Calculated properties

Crystal  Space group  Method  Volume [Å³/atom]  measured
ScAl5N6  C2/m  PBEsol  9  -
K₃S₂O  P3  LDA  24  -
BaHg  R-3m  SevenNet-l3i5 (machine-learned potential)  38  -
Ga₅AsSb₄  Cm  PET-OMat-S (machine-learned potential)  29  -
TiZr₂Pb₃O₉  Cm  PBE  14  -
ZrSc₂CaO₆  P2₁/c  rigid-ion Morse (force field)  13  -
CrTiN₂  P4/mmm  SevenNet-0 (machine-learned potential)  9  -
beta-mercury sulfide  F4̄3m  PBEsol  26  volume 25.05 Å³/atom (diffraction)
Sb₈SeSTe₁₀  P1̄  PET-OMAD-S+D3(BJ) (machine-learned potential)  29  -
RuTiSr₂O₆  P4/mmm  SevenNet-l3i5 (machine-learned potential)  12  -
Si₄GeSn₃  Pm  PBE  26  -
Ga₂AsSb  Pmc2₁  MACE-MPA-0+D3(BJ) (machine-learned potential)  26  -